DFT results

Q: What does HSE06 give for L10 IrTa (remark: doubtful: it includes the strain energy of another functional's geometry)?
A: The enthalpy of formation is -0.73 eV per atom.

Task: estimate the HSE06 result for ZrBaO3 (space group R-3c, No. 167).
Answer: calculated band gap 4.82 eV
When ZrBaO3 (Pm-3m) is measured, the band gap is 5.1 eV (powder, UV-vis diffuse reflectance).

Q: What does HISS give for ZnZr5 (space group P-62m, No. 189)?
A: The V/N is 22.2 Å3/atom.

Q: What does r2SCAN give for chalcopyrite InCuS2?
A: The lattice constant a is 5.521 Å, the cell length c is 11.13 Å, the ρ is 4.747 g cm⁻³, the ⟨d_NN⟩ is 2.356 Å and the mean interatomic distance between indium and its 4 nearest neighbouring atoms is 2.490 Å.
Experiment gives it a = 5.528, c = 11.08 Å (chalcopyrite, 298 K) and a density of 4.75 g/cm³ (chalcopyrite).

Q: What does PBEsol give for Sn5Te (space group C2/m)?
A: The bulk modulus K is 55 GPa.

Task: estimate the LDA result for CdZn3Se3Te (space group Cm) (+3% uniaxial strain along [001]) (remark: doubtful: the gap is so narrow that the bands may be crossed or inverted).
Answer: calculated band gap 0.14 eV

Q: What does BLYP give for YSrB2O6 (space group R-3, No. 148)?
A: The enthalpy of formation is -2.95 eV per atom.

Task: estimate the PBEsol result for Ir2FeCr (space group I-4m2, No. 119) (remark: doubtful).
Answer: near-Fermi-level density of states (DOS, window half-width ≈ 0.2 eV) 1.070 states/eV per atom, ⟨v_F⟩ 3.449 10⁵ m/s and largest atomic spin magnetic moment 1.333 μ_B

Q: What does optB88-vdW give for ZrHf2N (space group Cmmm, No. 65) (-1.2% strain applied along the [010] axis)?
A: The near-Fermi-level density of states (DOS, window half-width ≈ 0.2 eV) is 0.448 states/eV per atom and the ⟨v_F⟩ is 3.967 10⁵ m/s.

Q: What does r2SCAN give for tetragonal YC2 (space group I4/mmm) (+2% biaxial strain in the (001) plane)?
A: The strain perpendicular to the (001) plane is -0.207 %.

Task: estimate the optB88-vdW result for CaPdZn (space group Imma).
Answer: calculated band gap 0.00 eV

Task: estimate the r2SCAN+D3(BJ) result for ordered Cd0.6Zn0.4Se0.4Te0.6 (space group R3m, No. 160) (+0.75% (0001) biaxial strain).
Answer: E(ε) − E(0) 0.931 meV per atom and average in-plane stress (σ_xx + σ_yy)/2 (tensile > 0) 0.668 GPa